Formula, Space group, Case, Theory, Remark, Result, experimental value
Y2Zn2Te, P-6m2, -, r²SCAN, doubtful: two programs disagree under PBEsol, intraband plasma frequency ωp (E ∥ c) 1.953 eV, -
Ca2SeH2, P-3m1, -, LDA, without LO-TO splitting, highest Γ-point phonon frequency 966 1/cm, -
MgTiF₆ (magnesium fluorotitanate), Fm3̄m, -, DD-r2SCANH, -, calculated electronic band gap 10.65 eV, -
K3BAs2, C2/c, -, WC, -, formation enthalpy -0.31 eV atom⁻¹, -
Cs₂O (cesium monoxide), P4₂/mnm, -, PBEsol+D3(BJ), -, formation enthalpy -1.30 eV atom⁻¹, "Cs2O (R-3m): formation enthalpy = -1.195 eV/atom (298 K, thermochemical tables)"
SrZrN₂, P4/nmm, -, r²SCAN, -, mass density 5.035 g/cm³; mean nearest-neighbor separation 2.180 Å; lattice parameter a 4.059 Å; cell parameter along the c axis 8.283 Å; mean bond length between the Zr site and its 5 nearest neighbours 2.142 Å, -
perovskite KZnF3, Pm-3m, -1.5% biaxial strain in the (001) plane, GGA-PBEsol, without LO-TO splitting, highest Γ-point phonon frequency 465 1/cm, "unstrained KZnF3 (cubic perovskite, Pm-3m): highest zone-centre phonon = 440 cm⁻¹ (highest of three infrared-active f1u modes, infrared absorption)"
wurtzite aluminium arsenide, P6₃mc, under uniaxial strain of -2.4% in the [0001] direction, GFN1-xTB (tight binding), -, strain energy 4.634 meV per atom; uniaxial stress (tension positive) -2.845 GPa, -
Li₂ThSnSe₄, P2/m, biaxially strained by -2% in the (001) plane, GGA-PBEsol, -, strain energy 4.523 meV per atom; direction-averaged in-plane stress σip (positive for tension) -1.551 GPa, -
2H-niobium disulphide, P6₃/mmc, under uniaxial strain of +3% in the [112̄0] direction, r2SCAN+D3(BJ), -, lattice parameter a 3.331 Å; cell parameter along the c axis 11.91 Å; mass density 4.468 g/cm³; mean nearest-neighbor separation 2.464 Å; shortest Nb–neighbor distance in the first coordination shell 2.464 Å; longest Nb bond length in the first coordination shell 2.488 Å, "unstrained NbS2 (2H, P63/mmc): a = 3.31, c = 11.89 Å (diffraction); unstrained NbS2 (hexagonal, P63/mmc): density = 4.41 g/cm³"
CdHgZn₂Se₄, P3m1, +2.25% shear deformation between [112̄0] and [11̄00], r²SCAN, -, strain energy 0.744 meV per atom; shear stress τ 0.410 GPa, -
NiSn₃Pb, C222₁, -, rev-vdW-DF2, doubtful: it includes the strain energy of another functional's geometry, formation enthalpy -0.03 eV atom⁻¹, -
In₃Ga₅P₈, R3m, -, GGA-PBEsol, without LO-TO splitting, highest Γ-point phonon frequency 378 1/cm, -
SrLaPd₂Sb₂, P3̄m1, -, AM05, -, density of states within about 0.2 eV of the Fermi energy 0.390 states/eV per atom, -
ScPt₂In, Cmcm, -, GGA-PBEsol, -, bulk modulus 158 GPa, -
h-boron nitride, P6₃/mmc, +3% shear deformation between [112̄0] and [11̄00], LDA, -, calculated electronic band gap 3.91 eV, "unstrained BN (hexagonal layered, P63/mmc): band gap = 6.08 eV (two-photon excitation spectroscopy)"
HfNb5Pd2, Immm, -, GGA-PBEsol, without LO-TO splitting, highest Γ-point phonon frequency 225 1/cm, -
Hg₂Zn₃S₂Te₃, Imm2, under uniaxial strain of +1% in the [100] direction, GGA-PBEsol, -, strain energy 0.475 meV per atom; uniaxial stress (tension positive) 0.571 GPa, -
TiMoSiGe, Pmm2, -, GGA-PBEsol, -, formation enthalpy -0.37 eV atom⁻¹, -
L12 Ni₃Sn, -, under uniaxial strain of +1.6% in the [001] direction, r²SCAN, -, atomic volume 12.6 A^3/atom, unstrained Ni3Sn (Pm-3m): volume = 13.03 Å³/atom (diffraction)
Sc₂ZnGa, Fm3̄m, -, HSE, -, atomic volume 18.7 A^3/atom, -
Li₂Zn₂AsP, Cm, -, HSE, -, atomic volume 16.0 A^3/atom, -
TlAlSSe, Pm, -, vdW-DF2, without LO-TO splitting, highest Γ-point phonon frequency 374 1/cm, -
Rb2InLaI6, R3, at 1 GPa, r²SCAN, -, lattice parameter a 8.972 Å; cell parameter along the c axis 20.06 Å; mass density 4.225 g/cm³; mean nearest-neighbor separation 3.255 Å; mean bond length between the La site and its 6 nearest neighbours 3.152 Å, -